First-principles data

With PET-MAD-S 1.6 (machine-learned potential), we obtain for AlSiO3 in P-31m (+1.5% biaxial strain in the (0001) plane) a mean atomic volume of 11 A^3/atom.

With GW (G₀W₀@HSE06), we obtain for rhombohedral CaS₂C₂O₆F₆ in R-3 (+2.4% biaxial (0001) strain at constant perpendicular cell length) a calculated min. direct gap of 10.70 eV.

Calculations on CuTlS2 in P-4m2 with PBEsol yield a K0 of 67 GPa.

Calculations on tetragonal TaCu₄Al₅ in P4/mmm with PBEsol yield a N(E) within ~0.2 eV of EF of 0.420 states/eV per atom.

Calculations on tetragonal dicalcium manganate (Ca₂MnO₄) in I4/mmm (constrained to the Ca₂TaO₄ lattice) with LDA yield a N(E) within ~0.2 eV of EF of 0.361 states/eV per atom, an electron spin polarization in an energy window around EF of 95.58 % and a highest spin moment of any atom of 2.712 Bohr magnetons. As measured, unstrained Ca2MnO4 (tetragonal, I4/mmm) has an ordered moment of 2 μB (for Mn, 4.2 K).

With r2SCAN, we obtain for rhombohedral Ti₃Mo₂C₂N₃ in R3m (external pressure of 8 GPa) a N(E) within ~0.2 eV of EF of 0.409 states/eV per atom.

Calculations on tetragonal Mg₄RuZn₃ in P4/mmm with LDA yield a N(E) within ~0.2 eV of EF of 0.415 states/eV per atom.

With HSE06, we obtain for orthorhombic Na₂InGaSe₄ in Amm2 a calculated band-gap energy of 1.8 eV.

Calculations on tetragonal HgAt₂ in I-42d with r2SCAN yield a Debye temperature from elastic wave velocities of 71.83 K.

With N12, we obtain for triclinic Zn₃P₂O₈ in P-1 (uniaxial strain ∥ [010]: -2.25%) a me* of 0.46 m_e.

Calculations on tetragonal Ba₂IrCuO₆ in I4/m ((100)-plane biaxial strain: +1%) with MACE-MPA-0 (machine-learned potential) yield a mean atomic volume of 14 A^3/atom.

Calculations on brannerite-type zinc metavanadate with PBEsol (remark: without LO-TO splitting) yield a top zone-centre optical mode of 913 1/cm. In experiments on it, the highest zone-centre phonon is 914 cm⁻¹ (powder, Raman).